Task: estimate the PET-OMat-S (machine-learned potential) result for Cd<sub>2</sub>RbCsP<sub>2</sub> (P-3m1).
Answer: shear modulus (Hill average) 16.89 GPa, Young's modulus (Hill average) 41.80 GPa, elastic constant C11 70.75 GPa, elastic constant C12 23.75 GPa, elastic constant C13 9.22 GPa and elastic constant C33 33.89 GPa

Task: estimate the r2SCAN+SOC result for TaS (P63/mmc).
Answer: density of states within about 0.2 eV of the Fermi level 0.563 states/eV per atom

Task: estimate the BEEF-vdW result for W2N (P63/mmc).
Answer: density of states within about 0.2 eV of the Fermi level 0.642 states/eV per atom

Task: estimate the optPBE-vdW result for Re2NiSn3 (Cmmm).
Answer: density of states within about 0.4 eV of the Fermi level 0.588 states/eV per atom

Task: estimate the DFT-r2SCAN result for SnLi<sub>2</sub>S<sub>3</sub> (Imm2).
Answer: formation energy -1.06 eV per atom

Q: What does DFT-r2SCAN give for HfSc3Pd2Au6 (I4mm)?
A: The density of states within about 0.4 eV of the Fermi level is 0.371 states/eV per atom, the highest zone-centre vibration of the computed cell is 239.5 cm⁻¹ and the energy of mixing from Sc2PdAu3 and Hf2PdAu3 in the P4mm structure is -0.581 meV/atom.

Task: estimate the sX-LDA result for Al<sub>3</sub>PAs<sub>2</sub> (P6<sub>3</sub>mc) (-3% strain along [1-100], no Poisson relaxation).
Answer: theoretical band gap 1.64 eV

Q: What does DFT-PBEsol give for Zn<sub>4</sub>MgSe<sub>2</sub>Te<sub>3</sub> (I-4m2) (-2.4% [001] uniaxial strain)?
A: The volume is 26.3 Å³ per atom.

Q: What does SCAN+rVV10 give for In2PtAg (P4/mmm)?
A: The formation energy is -0.21 eV per atom.

Q: What does DFT-HSE06 give for In2GaAlSbAs2P (Cm, No. 8)?
A: The formation energy is -0.36 eV per atom.

Task: estimate the DFT-PBEsol result for Ti4MoWC4 (Pm) (-1.5% biaxial strain in the (001) plane) (remark: without LO-TO splitting).
Answer: highest zone-center phonon frequency 729 cm⁻¹

Task: estimate the DFT-PBEsol result for delafossite CuInO<sub>2</sub>.
Answer: volume 13.6 Å³ per atom
In the lab, it shows a volume of 13.60 Å³/atom (diffraction).

Q: What does rMS-RPBEl give for LaCr2Si2C (P4/mmm) (+1% uniaxial strain along [001], other dimensions held)?
A: The density of states within about 0.2 eV of the Fermi level is 0.561 states/eV per atom, the energy relative to the unstrained cell is 1.295 meV/atom and the uniaxial stress, positive in tension is 2.800 GPa.

Q: What does DFT-PBEsol give for Sc<sub>3</sub>LuB<sub>8</sub> (P6/mmm)?
A: The bulk modulus is 196 GPa.

Q: What does PET-OMat-S (machine-learned potential) give for NiIrW<sub>2</sub> (Pmmm)?
A: The shear modulus (Hill average) is 114.7 GPa, the Young's modulus (Hill average) is 303.1 GPa, the Poisson's ratio (Hill average) is 0.321, the longitudinal speed of sound in a polycrystal is 4.934 km/s, the transverse speed of sound in a polycrystal is 2.534 km/s and the elastic Debye temperature is 347.5 K.

Q: What does DFT-HSE06 give for AlZn<sub>2</sub>LiSe<sub>4</sub> (I-42m)?
A: The formation energy is -1.05 eV per atom.

Task: estimate the DFT-HSE06 result for eta-AuSn4 (Ccce) (-1.6% uniaxial strain along [001]).
Answer: theoretical band gap 0.00 eV

Task: estimate the DFT-r2SCAN result for AlRu (P4<sub>2</sub>/mmc).
Answer: density 7.604 g/cm³, mean distance to the nearest neighbour 2.611 Å, lattice constant a 5.397 Å, lattice constant c 3.840 Å and mean distance from the Ru site to its 12 nearest neighbours 2.690 Å
In experiments on AlRu (B2, Pm-3m), the density is 7.95 g/cm³.

Q: What does DFT-HSE06 give for Al<sub>2</sub>SrS<sub>4</sub> (I422)?
A: The theoretical smallest direct gap is 5.015 eV and the hole mass (harmonic mean over directions) is 1.306 m_e.

Q: What does MS2 give for InBN2 (P-4m2) (+3% uniaxial strain along [001], other dimensions held)?
A: The energy relative to the unstrained cell is 11.58 meV/atom and the uniaxial stress, positive in tension is 12.88 GPa.

Q: What does AM05 give for Ag<sub>2</sub>TeI<sub>4</sub> (I4/m) (biaxially strained by +1.6% in the (100) plane)?
A: The lowest optical phonon at the zone centre (negative if imaginary) is 30.68 cm⁻¹.

Q: What does DFT-r2SCAN give for PdV<sub>2</sub>BaO<sub>8</sub> (P-3)?
A: The hole mass (harmonic mean over directions) is 2.409 m_e.

Q: What does SevenNet-0 (machine-learned potential) give for NbLaSr<sub>2</sub>O<sub>6</sub> (C2/m)?
A: The bulk modulus is 118 GPa.

Task: estimate the DFT-HSE06 result for LaMg<sub>2</sub>Sr (P4/mmm).
Answer: theoretical band gap 0.00 eV